Computed values

When ordered Ti2In0.5Al0.5C [P-6m2, hexagonal] is calculated with MACE-MPA-0 (machine-learned potential), the elastic modulus C44 is 78.76 GPa.

When ordered ZrS1.5Se0.5 [P3m1, trigonal] is calculated with PET-OMat-S+D3(BJ) (machine-learned potential), the elastic modulus C44 is 14.40 GPa.

We ran PET-OMat-S (machine-learned potential) on RuCo2Si6 [P-3m1, trigonal] and found that its elastic modulus C44 is 66.41 GPa.

We ran PET-MAD-S 1.6 (machine-learned potential) on ordered Ta0.4Nb0.6N [R-3m, rhombohedral] and found that its elastic modulus C44 is 155.7 GPa, its Poisson's ratio (Hill) is 0.345, its vL (polycrystal) is 5.685 km/s, its S-wave velocity of the polycrystalline material is 2.769 km/s and its θD^el is 418.9 K.

When AuCs2PCl6 [P4/mmm, tetragonal] is calculated with PET-MAD-S 1.6 (machine-learned potential), the elastic modulus C44 is 11.01 GPa.

When Pd [Fm-3m] is calculated with r2SCAN, the elastic modulus C44 is 63.53 GPa, the Poisson's ratio (Hill) is 0.397, the vL (polycrystal) is 4.526 km/s, the S-wave velocity of the polycrystalline material is 1.874 km/s and the θD^el is 256.2 K. Experimentally, Pd (Fm-3m) has a C44 of 71.37 GPa (single crystal, 293 K, ultrasonic), a Poisson's ratio of 0.39 (fcc), a longitudinal speed of sound of 4.68 km/s, a transverse speed of sound of 1900 m/s, or 1.9 km/s (fcc) and a Debye temperature of 270 K (resistivity, high-temperature value, from about a third of theta to theta).

When tantalum [Im-3m, cubic] is calculated with PBEsol, the elastic modulus C44 is 79.49 GPa. In experiments on it, the C44 is 82.55 GPa (cubic, single crystal, 298 K).

When Ag4FCl3 [P4/mmm] is calculated with SevenNet-0 (machine-learned potential), the elastic modulus C44 is 2.98 GPa, the Poisson's ratio (Hill) is 0.442, the vL (polycrystal) is 2.678 km/s, the S-wave velocity of the polycrystalline material is 0.865 km/s and the θD^el is 106.4 K.

We ran SevenNet-l3i5 (machine-learned potential) on Ru2LaLiO6 [P4/mmm, tetragonal] and found that its elastic modulus C44 is 13.96 GPa, its Poisson's ratio (Hill) is 0.415, its vL (polycrystal) is 5.903 km/s, its S-wave velocity of the polycrystalline material is 2.254 km/s and its θD^el is 329.6 K.

When Al2Ru [I4/mmm, tetragonal] is calculated with vdW-DF-C09, the elastic modulus C44 is 172.8 GPa, the Poisson's ratio (Hill) is 0.210, the vL (polycrystal) is 7.442 km/s, the S-wave velocity of the polycrystalline material is 4.511 km/s and the θD^el is 617.2 K. As measured, Al2Ru (orthorhombic TiSi2 type, Fddd) has a Debye temperature of 520 K (ceramic, from elastic constants, ultrasonic pulse echo).

When Al7Rh3TaW [P312, trigonal] is calculated with PET-OMAD-S (machine-learned potential), the elastic modulus C44 is 62.49 GPa, the Poisson's ratio (Hill) is 0.315, the vL (polycrystal) is 5.548 km/s, the S-wave velocity of the polycrystalline material is 2.881 km/s and the θD^el is 391.0 K.

We ran LDA on ruthenium [Fm-3m, cubic] and found that its elastic modulus C44 is 284.7 GPa, its Poisson's ratio (Hill) is 0.252, its vL (polycrystal) is 7.146 km/s, its S-wave velocity of the polycrystalline material is 4.113 km/s and its θD^el is 575.7 K. Experimentally, Ru (A3, P63/mmc) has a Debye temperature of 580 K. Experimentally, Ru (P63/mmc) has a longitudinal speed of sound of 6.78 km/s (single crystal, 295 K). Experimentally, Ru (hcp, P63/mmc) has a Poisson's ratio of 0.25 (298 K, annealed) and a transverse speed of sound of 3740 m/s.

We ran PET-OMat-S (machine-learned potential) on ordered ZnS0.25Se0.25Te0.5 [P3m1, trigonal] and found that its elastic modulus C44 is 20.19 GPa, its Poisson's ratio (Hill) is 0.296, its vL (polycrystal) is 4.002 km/s, its S-wave velocity of the polycrystalline material is 2.153 km/s and its θD^el is 242.6 K.

We ran MACE-MPA-0 (machine-learned potential) on lithium nitrate [R-3c, rhombohedral] and found that its elastic modulus C44 is 19.96 GPa.

When MgY4ScRh2 [R-3m] is calculated with PET-OMat-S (machine-learned potential), the elastic modulus C44 is 20.46 GPa, the Poisson's ratio (Hill) is 0.380, the vL (polycrystal) is 3.856 km/s, the S-wave velocity of the polycrystalline material is 1.697 km/s and the θD^el is 199.8 K.

We ran LDA on NaGaTe2 [I4/mcm] (remark: doubtful) and found that its elastic modulus C44 is 11.81 GPa and its Poisson's ratio (Hill) is 0.352.

We ran PET-OMat-S+D3(BJ) (machine-learned potential) on Be2PI [P3m1] (on the lattice of Be2AsI) and found that its elastic modulus C44 is 5.60 GPa, its Poisson's ratio (Hill) is 0.242, its vL (polycrystal) is 3.756 km/s, its S-wave velocity of the polycrystalline material is 2.191 km/s and its θD^el is 262.9 K.

We ran GFN1-xTB (tight binding) on Al3P2As [I-4m2, tetragonal] and found that its elastic modulus C44 is 45.49 GPa.

We ran PET-OMat-S (machine-learned potential) on NiPt3Ti4Ge4 [R3m, rhombohedral] and found that its elastic modulus C44 is 55.01 GPa, its Poisson's ratio (Hill) is 0.321, its vL (polycrystal) is 5.029 km/s, its S-wave velocity of the polycrystalline material is 2.584 km/s and its θD^el is 333.5 K.

When Co2PF [R-3m, rhombohedral] is calculated with CHGNet 0.3.0 (machine-learned potential) (remark: doubtful: it relaxed to a cell whose proportions differ from the given one's by over 8%), the elastic modulus C44 is 4.91 GPa and the Poisson's ratio (Hill) is 0.436.

We ran PBE on B2 nickel monoaluminide [Pm-3m, cubic] and found that its elastic modulus C44 is 117.9 GPa, its intraband plasma frequency ωp (isotropic average) is 7.101 eV, its bulk resistivity × MFP, directional mean is 7.384 10⁻¹⁶ Ω m², its Poisson's ratio (Hill) is 0.305, its vL (polycrystal) is 6.595 km/s and its S-wave velocity of the polycrystalline material is 3.496 km/s. Experimentally, it has a C44 of 116 GPa and a Poisson's ratio of 0.31 (single crystal, aggregate average of measured single-crystal constants).

When vanadium dioxide(R) is calculated with CHGNet 0.3.0 (machine-learned potential) (remark: doubtful: it relaxed to a cell whose proportions differ from the given one's by over 8%), the elastic modulus C44 is 56.00 GPa and the Poisson's ratio (Hill) is 0.371.

We ran MACE-MPA-0 (machine-learned potential) on WNb2CN2 [P-6m2] and found that its elastic modulus C44 is 85.11 GPa, its Poisson's ratio (Hill) is 0.337, its vL (polycrystal) is 6.505 km/s, its S-wave velocity of the polycrystalline material is 3.226 km/s and its θD^el is 488.7 K.

When B2AlAsSb2 [P3m1, trigonal] is calculated with PET-OMat-S (machine-learned potential), the elastic modulus C44 is 53.52 GPa.

We ran SevenNet-l3i5 (machine-learned potential) on Mn2ZnTe3 [P-3m1, trigonal] (remark: doubtful: it relaxed to a cell whose proportions differ from the given one's by over 8%) and found that its elastic modulus C44 is 10.02 GPa, its Poisson's ratio (Hill) is 0.393, its vL (polycrystal) is 2.981 km/s, its S-wave velocity of the polycrystalline material is 1.253 km/s and its θD^el is 146.9 K.

We ran PET-OMat-S (machine-learned potential) on tin monoxide [Fm-3m, cubic] and found that its elastic modulus C44 is 36.33 GPa, its Poisson's ratio (Hill) is 0.352, its vL (polycrystal) is 4.631 km/s, its S-wave velocity of the polycrystalline material is 2.215 km/s and its θD^el is 289.7 K. In the lab, SnO (P4/nmm) shows a Debye temperature of 204 K (crystalline, from Sn-119 recoil-free fraction, Mossbauer f-factor).

When Sn4CdPdY2 [P4/mmm, tetragonal] is calculated with PET-OMat-S (machine-learned potential), the elastic modulus C44 is 23.75 GPa.

We ran EAM (force field) on CoCuAl2 [P3m1] (remark: doubtful: it relaxed to a cell whose proportions differ from the given one's by over 8%) and found that its elastic modulus C44 is 33.70 GPa.

We ran PET-OMat-S+D3(BJ) (machine-learned potential) on ordered Sn0.125Si0.875C [R3m, rhombohedral] and found that its elastic modulus C44 is 141.8 GPa.

When In8CuZnMn2 [P422, tetragonal] is calculated with MACE-MPA-0 (machine-learned potential), the elastic modulus C44 is 20.37 GPa, the Poisson's ratio (Hill) is 0.325, the vL (polycrystal) is 3.243 km/s, the S-wave velocity of the polycrystalline material is 1.650 km/s and the θD^el is 199.4 K.

When HfSSe [P3m1, trigonal] is calculated with SevenNet-l3i5+D3(BJ) (machine-learned potential), the elastic modulus C44 is 14.80 GPa.

When GaIn2As3 [P3m1, trigonal] is calculated with r2SCAN, the elastic modulus C44 is 28.86 GPa, the Poisson's ratio (Hill) is 0.273, the empirical-model Hv is 4.906 GPa, the vL (polycrystal) is 4.365 km/s, the S-wave velocity of the polycrystalline material is 2.441 km/s and the θD^el is 271.0 K.